FeVP<sub>2</sub>S<sub>6</sub> (C2), under biaxial strain of -1% in the (001) plane by rVV10 -> largest local spin magnetic moment μ<sub>spin</sub> 2.930 Bohr magnetons, strain energy 1.800 meV/atom, average in-plane stress (σ<sub>xx</sub> + σ<sub>yy</sub>)/2 (tensile > 0) -1.501 GPa
α-Cr<sub>2</sub>O<sub>3</sub>, -2.25% [0001] uniaxial strain by GGA-PBEsol -> largest local spin magnetic moment μ<sub>spin</sub> 2.532 Bohr magnetons, strain energy 2.786 meV/atom, uniaxial stress (tension positive) -4.056 GPa; vs experiment: unstrained Cr2O3 (R-3c): ordered moment 2.8 μB (for Cr, 4.2 K)
Mn<sub>2</sub>SSe (P3m1) by SCAN -> largest local spin magnetic moment μ<sub>spin</sub> 4.474 Bohr magnetons
Mn<sub>2</sub>SrAs<sub>2</sub> (P-3m1) by BLYP -> largest local spin magnetic moment μ<sub>spin</sub> 3.922 Bohr magnetons; vs experiment: ordered moment 3.6 μB (trigonal CaAl2Si2-type, for Mn, neutron diffraction)
Na4Mn4PAs3 (P4mm) by DFT-LDA -> largest local spin magnetic moment μ<sub>spin</sub> 3.696 Bohr magnetons
HfNbTi2O8 (Cmmm, orthorhombic) by HSE03 -> largest local spin magnetic moment μ<sub>spin</sub> 0.396 Bohr magnetons
ilmenite-type SnMnO<sub>3</sub> by LAK -> largest local spin magnetic moment μ<sub>spin</sub> 4.519 Bohr magnetons
Al<sub>3</sub>NiBa<sub>2</sub>O<sub>8</sub> (P2<sub>1</sub>) by PBE+U -> largest local spin magnetic moment μ<sub>spin</sub> 2.110 Bohr magnetons